Mg2Ga2Te2S3 (space group P-3m1), at 300 K / r2SCAN+rVV10 / lattice thermal conductivity (a) 5.3 W/(m K) / lattice thermal conductivity (b) 5.3 W/(m K) / lattice thermal conductivity (c) 0.78 W/(m K)
β-NaFeO2-type LiGaSe2, temp. 300 K / r²SCAN / lattice thermal conductivity 7.7 W/(m K) / isotopically pure lattice thermal conductivity 7.9 W/(m K) / lattice thermal conductivity in 100 nm grains 3.7 W/(m K) / lattice thermal diffusivity 4.8 mm²/s / isochoric heat capacity 1.61 MJ/(m³ K) / heat capacity weighted anharmonic linewidth percent of frequency 1.0
GdOBr (space group P4/nmm), temp. 600 K / r2SCAN+rVV10 / lattice thermal conductivity 3.3 W/(m K) / isotopically pure lattice thermal conductivity 3.3 W/(m K) / lattice thermal conductivity in 100 nm grains 2.8 W/(m K) / lattice thermal diffusivity 1.7 mm²/s / isochoric heat capacity 1.96 MJ/(m³ K) / heat capacity weighted anharmonic linewidth percent of frequency 3.2
β-Y2Si2O7, temp. 300 K / r²SCAN / lattice thermal conductivity (a) 11 W/(m K) / lattice thermal conductivity (b) 6.4 W/(m K) / lattice thermal conductivity (c) 8.3 W/(m K); vs measured: thermal conductivity = 6.3 W/(m K) (polycrystal, 295 K, steady-state thermoreflectance)
KCeSiS4 (space group P21), temp. 600 K / r2SCAN+rVV10 / lattice thermal conductivity 0.53 W/(m K) / isotopically pure lattice thermal conductivity 0.53 W/(m K) / lattice thermal conductivity in 100 nm grains 0.49 W/(m K) / lattice thermal diffusivity 0.33 mm²/s / isochoric heat capacity 1.59 MJ/(m³ K) / heat capacity weighted anharmonic linewidth percent of frequency 7.7
FePO4·H2O (space group C2/c), temp. 300 K / r2SCAN+U / lattice thermal conductivity (a) 6.5 W/(m K) / lattice thermal conductivity (b) 6.3 W/(m K) / lattice thermal conductivity (c) 5.6 W/(m K)
RhSnSbO6 (space group P42nm), temp. 600 K / r²SCAN / lattice thermal conductivity 15 W/(m K) / isotopically pure lattice thermal conductivity 15 W/(m K) / lattice thermal conductivity in 100 nm grains 9.8 W/(m K) / lattice thermal diffusivity 4.5 mm²/s / isochoric heat capacity 3.29 MJ/(m³ K) / heat capacity weighted anharmonic linewidth percent of frequency 1.4
KBiS2 (space group R-3m), temp. 300 K / r2SCAN+rVV10 / lattice thermal conductivity (a) 2.4 W/(m K) / lattice thermal conductivity (b) 2.4 W/(m K) / lattice thermal conductivity (c) 1.5 W/(m K)
InHf2(PO4)3 (space group R-3c), at 300 K / r²SCAN / lattice thermal conductivity (a) 0.94 W/(m K) / lattice thermal conductivity (b) 0.94 W/(m K) / lattice thermal conductivity (c) 1.1 W/(m K)
wurtzite-stannite Cu2MgSiS4, temp. 600 K / r²SCAN / lattice thermal conductivity (a) 2.5 W/(m K) / lattice thermal conductivity (b) 1.9 W/(m K) / lattice thermal conductivity (c) 2.3 W/(m K)
C6H6NO8PrS (space group P-1), temp. 300 K / r2SCAN+rVV10 / lattice thermal conductivity (a) 2.1 W/(m K) / lattice thermal conductivity (b) 1.9 W/(m K) / lattice thermal conductivity (c) 1.8 W/(m K)
SrCaTe2 (space group R-3m), temp. 600 K / r2SCAN+rVV10 / lattice thermal conductivity 3.1 W/(m K) / isotopically pure lattice thermal conductivity 3.2 W/(m K) / lattice thermal conductivity in 100 nm grains 2.5 W/(m K) / lattice thermal diffusivity 2.6 mm²/s / isochoric heat capacity 1.19 MJ/(m³ K) / heat capacity weighted anharmonic linewidth percent of frequency 3.0
fergusonite LaNbO4 (space group C2/c), at 300 K / r²SCAN / lattice thermal conductivity 2.8 W/(m K) / isotopically pure lattice thermal conductivity 2.8 W/(m K) / lattice thermal conductivity in 100 nm grains 2.4 W/(m K) / lattice thermal diffusivity 1.2 mm²/s / isochoric heat capacity 2.31 MJ/(m³ K) / heat capacity weighted anharmonic linewidth percent of frequency 3.3
CoPt3O8 (space group R-3m), temp. 300 K / r2SCAN+rVV10 / lattice thermal conductivity (a) 140 W/(m K) / lattice thermal conductivity (b) 140 W/(m K) / lattice thermal conductivity (c) 5.1 W/(m K)
tau-Co20Al3B6, temp. 600 K / r²SCAN (remark: metallic, and in good metals electrons carry most of the heat; by PBEsol, their part is 11 W/(m K) at 300 K; the lattice part leaves out scattering by electrons, so may be too high) / lattice thermal conductivity 4.4 W/(m K) / isotopically pure lattice thermal conductivity 4.4 W/(m K) / lattice thermal conductivity in 100 nm grains 3.5 W/(m K) / lattice thermal diffusivity 1.1 mm²/s / isochoric heat capacity 4.07 MJ/(m³ K) / heat capacity weighted anharmonic linewidth percent of frequency 2.2
CrPSe3S (space group C2/m), temp. 600 K / r2SCAN+rVV10 / lattice thermal conductivity 2.0 W/(m K) / isotopically pure lattice thermal conductivity 2.0 W/(m K) / lattice thermal conductivity in 100 nm grains 1.5 W/(m K) / lattice thermal diffusivity 1.2 mm²/s / isochoric heat capacity 1.75 MJ/(m³ K) / heat capacity weighted anharmonic linewidth percent of frequency 2.4
SrVTeO6 (space group P312), temp. 600 K / r²SCAN / lattice thermal conductivity (a) 2.2 W/(m K) / lattice thermal conductivity (b) 2.2 W/(m K) / lattice thermal conductivity (c) 1.4 W/(m K)
YBiS3 (space group P21/m), temp. 600 K / r2SCAN+rVV10 / lattice thermal conductivity 1.8 W/(m K) / isotopically pure lattice thermal conductivity 1.8 W/(m K) / lattice thermal conductivity in 100 nm grains 1.3 W/(m K) / lattice thermal diffusivity 1.1 mm²/s / isochoric heat capacity 1.58 MJ/(m³ K) / heat capacity weighted anharmonic linewidth percent of frequency 4.1
Zn2MnS3 (space group Cc), temp. 300 K / r²SCAN / lattice thermal conductivity (a) 23 W/(m K) / lattice thermal conductivity (b) 21 W/(m K) / lattice thermal conductivity (c) 22 W/(m K)
BaSr2TiO5 (space group Immm), temp. 300 K / r²SCAN / lattice thermal conductivity (a) 4.7 W/(m K) / lattice thermal conductivity (b) 3.0 W/(m K) / lattice thermal conductivity (c) 2.5 W/(m K)
BaGeTeO6 (space group P-31c), at 600 K / r²SCAN / lattice thermal conductivity 4.0 W/(m K) / isotopically pure lattice thermal conductivity 4.1 W/(m K) / lattice thermal conductivity in 100 nm grains 3.3 W/(m K) / lattice thermal diffusivity 1.6 mm²/s / isochoric heat capacity 2.58 MJ/(m³ K) / heat capacity weighted anharmonic linewidth percent of frequency 2.5
Ca2BiInO6 (space group P21/c), temp. 300 K / r²SCAN / lattice thermal conductivity (a) 2.5 W/(m K) / lattice thermal conductivity (b) 2.8 W/(m K) / lattice thermal conductivity (c) 2.9 W/(m K)
La3AgGeTe7 (space group P63), at 600 K / r2SCAN+rVV10 / lattice thermal conductivity 0.62 W/(m K) / isotopically pure lattice thermal conductivity 0.63 W/(m K) / lattice thermal conductivity in 100 nm grains 0.52 W/(m K) / lattice thermal diffusivity 0.48 mm²/s / isochoric heat capacity 1.30 MJ/(m³ K) / heat capacity weighted anharmonic linewidth percent of frequency 5.4
SrLa2SnO6 (space group R-3), at 300 K / r²SCAN / lattice thermal conductivity 3.1 W/(m K) / isotopically pure lattice thermal conductivity 3.2 W/(m K) / lattice thermal conductivity in 100 nm grains 2.2 W/(m K) / lattice thermal diffusivity 1.4 mm²/s / isochoric heat capacity 2.21 MJ/(m³ K) / heat capacity weighted anharmonic linewidth percent of frequency 4.9
La2MgPdO6 (space group P21/c), temp. 300 K / r²SCAN / lattice thermal conductivity (a) 5.0 W/(m K) / lattice thermal conductivity (b) 4.1 W/(m K) / lattice thermal conductivity (c) 5.0 W/(m K)
Hf2Si (space group I4/mcm), temp. 600 K / r²SCAN (remark: metallic, and in good metals electrons carry most of the heat; by r2SCAN, their part is 32 W/(m K) at 300 K; the lattice part leaves out scattering by electrons, so may be too high) / lattice thermal conductivity (a) 20 W/(m K) / lattice thermal conductivity (b) 20 W/(m K) / lattice thermal conductivity (c) 22 W/(m K)
TaW3 (space group Fm-3m), at 600 K / r²SCAN (remark: metallic, and in good metals electrons carry most of the heat; by r2SCAN, their part is 160 W/(m K) at 300 K; the lattice part leaves out scattering by electrons, so may be too high) / lattice thermal conductivity 62 W/(m K) / isotopically pure lattice thermal conductivity 68 W/(m K) / lattice thermal conductivity in 100 nm grains 34 W/(m K) / lattice thermal diffusivity 25 mm²/s / isochoric heat capacity 2.51 MJ/(m³ K) / heat capacity weighted anharmonic linewidth percent of frequency 0.17
NiIrF6 (space group R-3), temp. 600 K / r2SCAN+U / lattice thermal conductivity 5.0 W/(m K) / isotopically pure lattice thermal conductivity 5.0 W/(m K) / lattice thermal conductivity in 100 nm grains 4.1 W/(m K) / lattice thermal diffusivity 1.5 mm²/s / isochoric heat capacity 3.24 MJ/(m³ K) / heat capacity weighted anharmonic linewidth percent of frequency 6.2
Sr2CuO2Cl (space group R-3m), temp. 300 K / r²SCAN / lattice thermal conductivity (a) 4.9 W/(m K) / lattice thermal conductivity (b) 4.9 W/(m K) / lattice thermal conductivity (c) 4.0 W/(m K)
Sr6BiAl(BO3)6 (space group R-3), temp. 300 K / r²SCAN / lattice thermal conductivity 1.6 W/(m K) / isotopically pure lattice thermal conductivity 1.6 W/(m K) / lattice thermal conductivity in 100 nm grains 1.4 W/(m K) / lattice thermal diffusivity 0.72 mm²/s / isochoric heat capacity 2.28 MJ/(m³ K) / heat capacity weighted anharmonic linewidth percent of frequency 3.3
Ca2Bi (space group I4/mmm), temp. 300 K / r2SCAN+rVV10 / lattice thermal conductivity (a) 3.1 W/(m K) / lattice thermal conductivity (b) 3.1 W/(m K) / lattice thermal conductivity (c) 2.6 W/(m K)
CoPtF6 (space group R-3), temp. 600 K / r2SCAN+U / lattice thermal conductivity (a) 3.9 W/(m K) / lattice thermal conductivity (b) 3.9 W/(m K) / lattice thermal conductivity (c) 5.3 W/(m K)